{"compound": "As1 F6 K1", "space_group": "R-3", "method": "DFT-PBEsol", "static dielectric constant": 6}
{"compound": "TiSiO4", "space_group": "Cmmm", "system": "on the lattice of SiGeO4", "method": "DFT-PBE", "remark": "doubtful", "static dielectric constant": 49, "experiment": "Ti0.5Si0.5O2 (alloy): static permittivity 23 (sol-gel film calcined at 600 C, 0.5 kHz to 13 MHz, approximate)"}
{"compound": "ceria (CeO2)", "space_group": "Fm-3m", "system": "(001) plane strained biaxially by +0.5%", "method": "DFT-PBEsol", "remark": "doubtful: the differences between the cells may be largely numerical noise or rounding", "static dielectric constant": 29, "experiment": "unstrained CeO2 (Fm-3m): static permittivity 21"}
{"compound": "In1 N3 Sc2", "space_group": "Immm", "method": "DFT-PBE", "static dielectric constant": 49}
{"compound": "C5 Si4 Sn1", "space_group": "Imm2", "system": "(001) plane strained biaxially by +0.5%", "method": "DFT-PBEsol", "remark": "doubtful", "static dielectric constant": 11}
{"compound": "rutile SnO2", "space_group": "P4_2/mnm", "method": "DFT-PBEsol", "remark": "doubtful", "static dielectric constant": 12, "experiment": "static permittivity 9 (ceramic)"}
{"compound": "As1 Br1 Na1 Y1", "space_group": "R3m", "method": "DFT-r2SCAN", "static dielectric constant": 14}
{"compound": "cubic CsCdCl3", "method": "DFT-PBEsol", "static dielectric constant": 12}
{"compound": "rock salt YbSe", "method": "DFT-PBE", "static dielectric constant": 12}
{"compound": "beta-Ge3N4", "system": "+1.6% strain along [0001], no Poisson relaxation", "method": "DFT-PBE", "static dielectric constant": 10, "experiment": "Ge3N4 (phase not stated): static permittivity 6.5 (film)"}
{"compound": "AlInN2", "space_group": "R-3m", "system": "+0.75% uniaxial strain along [0001]", "method": "DFT (LDA)", "static dielectric constant": 28}
{"compound": "Mg1 O2 Zn1", "space_group": "R3m", "system": "-1.2% strain applied along the [11-20] axis", "method": "DFT-PBE", "static dielectric constant": 8}
{"compound": "MgSiN2", "space_group": "R-3m", "method": "DFT-PBE", "static dielectric constant": 16, "experiment": "MgSiN2 (Pna21): static permittivity 10 (powder)"}
{"compound": "Ca1 F6 Pt1", "space_group": "R-3", "method": "DFT-PBE", "static dielectric constant": 5}
{"compound": "BN", "space_group": "F-43m", "system": "-0.8% biaxial strain in the (001) plane", "method": "DFT-PBE", "static dielectric constant": 7, "experiment": "unstrained BN (cubic, F-43m): static permittivity 7.1 (300 K, IR reflectivity)"}
{"compound": "Zn2STe", "space_group": "P-4m2", "system": "-1% biaxial strain in the (001) plane", "method": "DFT-PBE", "remark": "doubtful", "static dielectric constant": 11}
{"compound": "O2 Ti1", "space_group": "P6_222", "method": "DFT-PBE", "static dielectric constant": 9, "experiment": "O2 Ti1 (rutile, P42/mnm): static permittivity 90 (microwave substrate)"}
{"compound": "ilmenite-type MgSnO3", "method": "DFT-PBE", "static dielectric constant": 11, "experiment": "MgSnO3 (phase not stated): static permittivity 33 (ceramic, 293 K, at 1 MHz)"}
{"compound": "N1 Nb1 O5", "space_group": "P4/nmm", "method": "DFT-PBEsol", "static dielectric constant": 38}
{"compound": "Br1 Rb1", "space_group": "Fm-3m", "system": "in the unit cell of RbCl", "method": "DFT-PBEsol", "static dielectric constant": 4, "experiment": "unstrained Br1 Rb1 (rock salt, Fm-3m): static permittivity 5"}
{"compound": "Br1 Cl3 Na4", "space_group": "I4/mmm", "system": "(100) plane strained biaxially by +0.75%", "method": "DFT-PBE", "static dielectric constant": 7}
{"compound": "Li1 Na1 O6 Ta2", "space_group": "R3", "method": "DFT-PBE", "static dielectric constant": 51}
{"compound": "Al2 In1 N4 Sc1", "space_group": "P3m1", "system": "(10-10) plane strained biaxially by -3%", "method": "DFT-r2SCAN", "static dielectric constant": 10}
{"compound": "3C-SiC", "space_group": "F-43m", "system": "+4.5% shear strain between [001] and [110]", "method": "DFT-PBE", "static dielectric constant": 10, "experiment": "unstrained SiC (3C, F-43m): static permittivity 10"}
{"compound": "cubic LiI", "system": "(001)-plane biaxial strain: -3%, cell clamped out of plane", "method": "DFT-PBEsol", "static dielectric constant": 12, "experiment": "unstrained LiI (Fm-3m): static permittivity 16.85"}
{"compound": "As1 Li3", "space_group": "P6_3/mmc", "method": "DFT-PBEsol", "static dielectric constant": 12}
{"compound": "Ga1 N1", "system": "(0001) plane strained biaxially by -0.75%", "method": "DFT-PBEsol", "static dielectric constant": 10, "experiment": "unstrained Ga1 N1 (wurtzite, P63mc): static permittivity 9"}
{"compound": "F6 Pt1 Rb2", "space_group": "P-3m1", "method": "DFT-PBE", "static dielectric constant": 7}
{"compound": "K4CdP2", "space_group": "R-3m", "system": "-1.6% uniaxial strain along [11-20]", "method": "DFT-r2SCAN", "remark": "doubtful", "static dielectric constant": 8}
{"compound": "layered hexagonal AlN", "space_group": "P6_3/mmc", "method": "DFT-PBEsol", "static dielectric constant": 19, "experiment": "AlN (2H, P63mc): static permittivity 8.5"}
{"compound": "Al2PAs", "space_group": "R3m", "system": "+1% biaxial strain in the (0001) plane", "method": "DFT-PBEsol", "static dielectric constant": 11}
{"compound": "C", "space_group": "Fd-3m", "system": "-0.5% strain applied along the [110] axis", "method": "r2SCAN+D3(BJ)", "static dielectric constant": 6, "experiment": "unstrained C (diamond, Fd-3m): static permittivity 5.6 (293 K)"}